[r²SCAN+D3(BJ)] In2Te5(I) (Cc): lattice constant a = 4.345 Å, lattice constant b = 16.64 Å, lattice constant c = 13.65 Å, density = 5.839 g/cm³, mean distance to the nearest neighbour = 2.793 Å, β of the conventional cell = 91.31 °; vs expt.: a = 4.39, b = 16.39, c = 13.52 Å (on the paper's own axes)
[rev-vdW-DF2] KRb2CsS2 (P-4m2), +1.2% uniaxial strain parallel to [100]: volume = 38.8 Å³ per atom
[DFT-PBEsol] Al2AuAgO4 (P-6m2): electron effective mass = 0.54 electron masses
[MS0] WS3 (P4/ncc): formation energy = -0.24 eV per atom
[DFT-PBEsol] BiSr2SbO6 (C2/m): electron effective mass = 0.45 electron masses
[DFT-HSE06] NbNaCs2Se4 (I-42m): formation energy = -1.20 eV per atom
[vdW-DF-C09] CaSrO2 (I41/amd): shear modulus (Hill average) = 73.83 GPa, Young's modulus (Hill average) = 180.9 GPa, energy relative to the R-3m structure = 7.83 meV/atom, Poisson's ratio (Hill average) = 0.225, longitudinal speed of sound in a polycrystal = 6.919 km/s
[SevenNet-l3i5 (machine-learned potential)] Al4NiLaGe2 (R-3m): lowest optical phonon at the zone centre (negative if imaginary) = 63.72 cm⁻¹
[PBEsol on HSE06 bands + spin-orbit coupling] Zn2SSe (R3m): electron mobility at 300 K (mean over directions) = 511.4 cm²/(V s), electron mobility at 300 K (in the basal plane) = 511.8 cm²/(V s), electron mobility at 300 K (along c) = 510.6 cm²/(V s), hole mobility at 300 K (mean over directions) = 80.49 cm²/(V s), hole mobility at 300 K (in the basal plane) = 107.5 cm²/(V s), hole mobility at 300 K (along c) = 26.41 cm²/(V s)
[N12] stannite copper manganese tin selenide, (001) biaxial strain, ε = +2%: magnetic moment = 0.58 μB per atom
[DFT-PBEsol] Zn2VNb3C2 (P3m1): bulk modulus = 172 GPa
[r²SCAN+D4] CuLa2SbS5 (Ima2): formation energy = -1.63 eV per atom